Calculated properties

CdGa4As4Te in #160 / PET-OMat-S+D3(BJ) (machine-learned potential) / lowest Γ-point phonon frequency excluding acoustic modes (imaginary reported as negative) 22.84 1/cm
TiCrSi4C6 in Pmm2 / r2SCAN meta-GGA / electronic density of states near the Fermi level (within about 0.4 eV) 0.129 states/eV per atom / spin polarization ratio near the Fermi energy 83.52 % / maximum atom-resolved spin moment 1.809 μB
Na2HgSnSSe3 in #8 / DFT (PBEsol) / mean atomic volume 29.4 Å^3/atom
Li2TlNO4 in I-42m / TPSSh / calculated band gap Eg 3.90 eV
B2Al4P5As in #156, (0001) in-plane biaxial strain of +0.75% / HSE06 hybrid DFT / perpendicular strain ε⊥ along the (0001) normal -0.324 %
In4GaAlP2As4 in #1 / DFT (PBEsol) / bulk modulus K 63 GPa
ordered TiMoSe2.5Te1.5 in #156, in the unit cell of W2Mo2Se5Te3 / mTASK (remark: doubtful: so small a gap may close between the k-points) / calculated band gap Eg 0.03 eV
Cs2SnH6 in #164 / r2SCAN meta-GGA / lowest Γ-point phonon frequency excluding acoustic modes (imaginary reported as negative) 55.20 1/cm
SiC in #24, 10 GPa / non-SCC DFTB (tight binding) / mean atomic volume 11.5 Å^3/atom; vs observed: SiC (R3m) at ambient pressure: volume = 10.35 Å³/atom (diffraction)
ScBiS3 in #161, +1.6% strain applied along the [1-100] axis / PET-OMAD-S (machine-learned potential) / lowest Γ-point phonon frequency excluding acoustic modes (imaginary reported as negative) 55.40 1/cm
W3Sn in #223 / DFT (PBEsol) / mean atomic volume 16.5 Å^3/atom
H2SeCl in #1, 4 GPa / optB86b-vdW / calculated direct band gap 2.364 eV
Pt3Zn in #139 / optB88-vdW (remark: without LO-TO splitting) / top zone-centre optical mode 195 1/cm
Sr3Ca3SnS8 in R-3m, +3% uniaxial strain along [11-20] / PET-OMAD-S (machine-learned potential) / total energy per atom referenced to zero strain 4.603 meV atom⁻¹ / uniaxial tensile stress (negative in compression) 1.940 GPa
Ti2N2O in #36 / DFT-LDA / Debye temperature from elastic constants 405.8 K
TiZnAl in #71 / HSE06 hybrid DFT / electronic density of states near the Fermi level (within about 0.2 eV) 0.255 states/eV per atom